Q: What does DFT-PBE give for AsB₂Sb [#115]?
A: The atomic volume is 16 Å3/atom.

Q: What does DFT-PBEsol give for cubic lead titanium oxide (starting symmetry: Pmmm)?
A: The atomic volume is 12 Å3/atom.
Measurements on PbTiO3 (P4mm) find a volume of 12.62 Å³/atom (298 K, diffraction).

Task: estimate the DFT-PBE result for GeO₈Si₃ [#143].
Answer: atomic volume 17 Å3/atom

Task: estimate the DFT-PBE result for niobium(IV) carbide (NbC) [#194].
Answer: atomic volume 13 Å3/atom
Measurements on NbC (Fm-3m) find a volume of 11.16 Å³/atom (diffraction).

Q: What does MACE-MPA-0 (machine-learned potential) give for copper aluminium ditelluride (CuAlTe₂) [#156] (external pressure of 2 GPa)?
A: The atomic volume is 27 Å3/atom.

Q: What does DFT-r2SCAN give for caesium tetrabromozincate (Cs₂ZnBr₄) [#62]?
A: The atomic volume is 39 Å3/atom.
Experiment gives it a volume of 38.24 Å³/atom (diffraction).

Q: What does PBEsol+D3(BJ) give for LiGaO2 [P4/mmm] (+1.6% uniaxial strain along [001])?
A: The atomic volume is 8 Å3/atom.
In experiments on unstrained LiGaO2 (Pna21), the volume is 10.75 Å³/atom (diffraction).

Q: What does PET-OMat-S (machine-learned potential) give for rock-salt calcia [#225] (external pressure of 9 GPa)?
A: The atomic volume is 13 Å3/atom.
As measured, CaO (Fm-3m) at ambient pressure has a volume of 13.95 Å³/atom (298 K, diffraction).

Q: What does rev-vdW-DF2 give for ZrGeTe [P4/nmm]?
A: The atomic volume is 22 Å3/atom.
Experiment gives it a volume of 21.42 Å³/atom (diffraction).

Task: estimate the PET-OMat-S (machine-learned potential) result for Al₅CoNi₃Ru [#38].
Answer: atomic volume 12 Å3/atom

Q: What does DFT-PBEsol give for Mg3Cd2ZnSe6 [P1] (P1 order with 60% unlike pairs)?
A: The atomic volume is 26 Å3/atom.

Task: estimate the DFT-PBE result for wurtzite AlN [P63mc].
Answer: atomic volume 11 Å3/atom
In the lab, it shows a volume of 10.43 Å³/atom (diffraction).

Q: What does PET-OMat-S (machine-learned potential) give for C₂CrMo [#194]?
A: The atomic volume is 9 Å3/atom.

Q: What does DFT-PBE give for GePt₄Si [#187] (external pressure of 6 GPa)?
A: The atomic volume is 15 Å3/atom.

Q: What does DFT-r2SCAN give for AlGa₄In₂S₁₂Sc [#1]?
A: The atomic volume is 21 Å3/atom.

Task: estimate the SevenNet-0 (machine-learned potential) result for RbV2O5 [Pmmn].
Answer: atomic volume 17 Å3/atom

Q: What does DFT-r2SCAN give for BiF₄K [#166]?
A: The atomic volume is 17 Å3/atom.

Q: What does PET-OMat-S+D3(BJ) (machine-learned potential) give for Hf4SnGeSi2O16 [P-4m2]?
A: The atomic volume is 12 Å3/atom.

Task: estimate the DFT (LDA) result for GeSb₂Se₄ [#166].
Answer: atomic volume 23 Å3/atom

Q: What does PET-MAD-S 1.6 (machine-learned potential) give for Cu₂S₃Sc₂Se [#5] (external pressure of 1 GPa)?
A: The atomic volume is 21 Å3/atom.

Q: What does SevenNet-0 (machine-learned potential) give for BaO₆PbSn₂ [#132]?
A: The atomic volume is 14 Å3/atom.

Q: What does DFT-PBEsol give for GeO₈Sn₃ [#121]?
A: The atomic volume is 11 Å3/atom.

Task: estimate the PET-OMat-S (machine-learned potential) result for As₂Ga₂Mg [#65] (remark: doubtful: it relaxed to a cell whose proportions differ from the given one's by over 8%).
Answer: atomic volume 21 Å3/atom

Task: estimate the MACE-MPA-0 (machine-learned potential) result for Cd₂Hg₂Te₅Zn [#160].
Answer: atomic volume 36 Å3/atom